Experiment gives unstrained BaO (Fm-3m) a static permittivity of 34 (at 248 and 333 K, 600 MHz). Within DFT-r2SCAN, NiAs-type barium monoxide (biaxially strained by +1% in the (0001) plane, cell otherwise fixed) is found to have a static dielectric constant of 25.7.
trigonal ordered Ga0.5Al0.5N [P3m1] (uniaxial strain ε = -1.5% along [11-20]) was studied in DFT (LDA), where its static dielectric constant equals 9.0.
Within DFT-PBE, cubic VCoSi (vanadium cobalt silicide) [F-43m] (remark: doubtful) is found to have a static dielectric constant of 43.4.
Within DFT (LDA), ScTaO4 [I-4m2] is found to have a static dielectric constant of 26.2.
Within DFT-PBEsol, double perovskite Cs2NaScCl6 [Fm-3m] is found to have a static dielectric constant of 8.4.
Within DFT-PBEsol, YGaN2 [R-3m] is found to have a static dielectric constant of 51.3.
As measured, AlP (F-43m) has a static permittivity of 9.8 (zincblende). Within DFT-PBEsol, B3 aluminium phosphide is found to have a static dielectric constant of 10.4.
Within DFT-PBEsol, Mg4SnSiO8 [P3m1] (+0.5% uniaxial strain along [0001]) is found to have a static dielectric constant of 10.9.
Within DFT-PBE, monoclinic Sc4YAlN6 (scandium yttrium aluminum nitride) [C2] (remark: doubtful) is found to have a static dielectric constant of 124.2.
Experimentally, unstrained GeO2 (P42/mnm) has a static permittivity of 14.5 (single crystal, in the basal plane, infrared reflectance). Within DFT-PBEsol, rutile GeO2 [P42/mnm] (-0.5% biaxial strain in the (001) plane) is found to have a static dielectric constant of 13.6.
Experiment gives Si3N4 (amorphous) a static permittivity of 7 (low-frequency). willemite-II trisilicon tetranitride was studied in DFT-PBEsol, where its static dielectric constant equals 9.5.
Within DFT-PBEsol, trigonal dicalcium nitride hydride [P-3m1] (uniaxial strain ε = -2% along [0001]) is found to have a static dielectric constant of 16.2.
In experiments on WSe2 (P63/mmc) at ambient pressure, the static permittivity is 9 (along c). Within PBE+D3(BJ), 2H-tungsten(IV) selenide (at 0.5 GPa) is found to have a static dielectric constant of 13.4.
Within DFT-PBE, tetragonal YInN2 (yttrium indium nitride) [P4/nmm] (biaxial ε∥ = -0.75%, (001) plane) (remark: doubtful) is found to have a static dielectric constant of 56.8.
In experiments on SrSnO3 (perovskite, Pnma), the static permittivity is 18 (ceramic, 293 K, at 1 MHz). cubic strontium tin oxide was studied in DFT-PBEsol (remark: doubtful), where its static dielectric constant equals 77.2.
Within DFT-PBEsol, rhombohedral K4CdP2 (potassium cadmium phosphide) [R-3m] (uniaxial strain ε = +1.6% along [11-20]) (remark: doubtful) is found to have a static dielectric constant of 8.6.
Within DFT-PBE, orthorhombic ordered Sn0.5Ge0.5O2 [Pmn21] (remark: doubtful) is found to have a static dielectric constant of 14.6.
Sc2InN3 [P-3m1] was studied in DFT-r2SCAN, where its static dielectric constant equals 41.5.
cubic Y3TlZnP4 (yttrium thallium zinc phosphide) [P-43m] was studied in DFT-PBE, where its static dielectric constant equals 12.2.
Within DFT-r2SCAN, monoclinic ordered Sc0.375Al0.625N [Pm] is found to have a static dielectric constant of 10.5.
Within DFT-PBEsol, tetragonal NaAgBr2 (sodium silver bromide) [P4/mmm] is found to have a static dielectric constant of 11.4.
tetragonal yttrium oxide chloride (biaxial ε∥ = -1.5%, (001) plane) was studied in DFT-PBEsol, where its static dielectric constant equals 15.0.
Within DFT-r2SCAN, monoclinic ordered Ga0.125Al0.875P [Pm] is found to have a static dielectric constant of 9.8.
rhombohedral Cd1 K2 O6 Se2 [R-3m] (same cell size and shape as Rb2CdSe2O6) was studied in DFT-PBEsol, where its static dielectric constant equals 13.8.